Computed values

TASK gives a neutral Sr interstitial in SrSn2Se3 in P-3m1 (24-atom cell) a calculated widest band gap in the vicinity of the Fermi level of 1.175 eV and a calculated HOMO-LUMO gap of 1.175 eV.
PBEsol predicts that S$_{\mathrm{N}}$ (next to 2 Al, 3 In and 1 Sc) in ScIn$_2$AlN$_4$ in P2/m (sublattice concentration 1/16) has a calculated widest band gap in the vicinity of the Fermi level of 0.433 eV and a calculated HOMO-LUMO gap of 0.000 eV.
M06-HF gives HfAuAl in F-43m a calculated widest band gap in the vicinity of the Fermi level of 5.239 eV and a calculated HOMO-LUMO gap of 5.239 eV.
RS-DDH gives ferroelectric LiNbO$_3$ a calculated widest band gap in the vicinity of the Fermi level of 5.532 eV and a calculated HOMO-LUMO gap of 5.532 eV. Measurements on LiNbO3 (R3c) find an optical gap of 3.83 eV (optical absorption).
LDA gives alpha-As$_2$Te$_3$ a calculated widest band gap in the vicinity of the Fermi level of 0.392 eV and a calculated HOMO-LUMO gap of 0.392 eV. Experiment gives As2Te3 (C2/m) a band gap of 1.0 eV (298 K).
DD-r2SCANH gives As substituting for S in MoSCl3 in P-1 (1 in 8) (remark: doubtful) a calculated widest band gap in the vicinity of the Fermi level of 2.035 eV.
HSE06 gives Ni$_{\mathrm{Al}}$ in Al$_2$SiS in I$\bar{4}$2d (sublattice concentration 1/32) a calculated widest band gap in the vicinity of the Fermi level of 1.581 eV, a calculated HOMO-LUMO gap of 1.581 eV, a total spin magnetic moment of the cell of 1 μB and a highest spin magnetic moment among all atomic sites of 0.900 μB.
LMBJ predicts that Pd$_{\mathrm{Ca}}$ in cubic CaSiO$_3$ perovskite in Pm$\bar{3}$m (sublattice concentration 1/8) (remark: doubtful: the cell's symmetry or starting geometry may have kept it from a lower structure) has a calculated widest band gap in the vicinity of the Fermi level of 4.074 eV and a calculated HOMO-LUMO gap of 0.000 eV.
r2SCAN+rVV10 predicts that Co$_{\mathrm{B}}$ in c-BN (with 3.7% cobalt) has a calculated widest band gap in the vicinity of the Fermi level of 1.610 eV and a calculated HOMO-LUMO gap of 0.000 eV. Measurements on undoped BN (cubic (zincblende), F-43m) find a band gap of 6.0 eV (indirect).
HSE06 gives Cl$_{\mathrm{Se}}$ (site 1 of 3) in Cd$_2$Hg$_2$SSe$_3$ in Pm (sublattice concentration 1/12) a calculated widest band gap in the vicinity of the Fermi level of 0.704 eV and a calculated HOMO-LUMO gap of 0.000 eV.
HSE06 gives a neutral Br vacancy (5-fold site) in Cs5Br3I2 in C2/m (30-atom cell) a calculated widest band gap in the vicinity of the Fermi level of 3.991 eV, a calculated HOMO-LUMO gap of 0.307 eV, a total spin magnetic moment of the cell of 1 μB and a highest spin magnetic moment among all atomic sites of 0.029 μB.
HSE06 gives neutral Ga$_{\mathrm{P}}$ in In$_2$Ga$_2$PAs$_3$ in P3m1 (32 atoms per supercell) a calculated widest band gap in the vicinity of the Fermi level of 0.206 eV and a calculated HOMO-LUMO gap of 0.000 eV.
LC-ωPBE predicts that Mg$_2$AgGaSe$_4$ in I$\bar{4}$2m has a calculated widest band gap in the vicinity of the Fermi level of 7.216 eV and a calculated HOMO-LUMO gap of 7.216 eV.
HSE06 predicts that neutral Mg$_{\mathrm{Zn}}$ (site 1 of 3) in MgCd$_2$Zn$_3$Te$_6$ in Cm (36 atoms per supercell) has a calculated widest band gap in the vicinity of the Fermi level of 1.986 eV and a calculated HOMO-LUMO gap of 1.986 eV.
evGW0@r2SCAN gives Ca$_{\mathrm{Ba}}$ in Ba$_4$O$_3$ in P$\bar{4}$3m (sublattice concentration 1/16) a calculated widest band gap in the vicinity of the Fermi level of 0.744 eV and a calculated HOMO-LUMO gap of 0.261 eV.
r2SCAN predicts that S$_{\mathrm{Br}}$ (next to 1 Ca and 2 Pb) in a sheet of Ca$_2$PbBr$_6$ (sublattice concentration 1/18) has a calculated widest band gap in the vicinity of the Fermi level of 3.388 eV and a calculated HOMO-LUMO gap of 0.220 eV.